Calculated properties

MS2 gives scheelite lithium lutetium fluoride a unit-cell edge length a of 5.120 Å and a unit-cell edge length c of 10.510 Å. Measurements on it find a = 5.132, c = 10.59 Å (scheelite type).

OFR2 predicts that rhombohedral germanium telluride has a unit-cell edge length a of 4.152 Å and a unit-cell edge length c of 10.633 Å. In experiments on it, a = 4.17, c = 10.71 Å (rhombohedral).

PBEsol gives BaTiSi₃O₉ in P6̄c2 a unit-cell edge length a of 6.629 Å and a unit-cell edge length c of 9.819 Å. In experiments on it, a = 6.643, c = 9.757 Å (benitoite).

HSE06 predicts that powellite (calcium molybdate) has a unit-cell edge length a of 5.240 Å and a unit-cell edge length c of 11.464 Å. In the lab, CaMoO4 (I41/a) shows a = 5.226, c = 11.43 Å (scheelite, 298 K, X-ray diffraction).

rev-vdW-DF2 gives antifluorite rubidium sulfide a unit-cell edge length a of 7.723 Å. Measurements on Rb2S (Fm-3m) find a = 7.665 Å (fluorite or antifluorite type).

r2SCAN gives ferric selenite in P6₃/m a unit-cell edge length a of 7.925 Å and a unit-cell edge length c of 7.360 Å. Experiment gives Fe2(SeO3)3 (P63/m) a = 7.872, c = 7.326 Å (single crystal, single-crystal X-ray diffraction).

AM05 predicts that beryllium in P6₃/mmc has a unit-cell edge length a of 2.261 Å and a unit-cell edge length c of 3.562 Å. When it is measured, a = 2.286, c = 3.584 Å (c.p.h., powder, 297 K, X-ray diffraction).

rev-vdW-DF2 gives α-boron suboxide a unit-cell edge length a of 5.383 Å and a unit-cell edge length c of 12.279 Å. Experimentally, it has a = 5.367, c = 12.325 Å.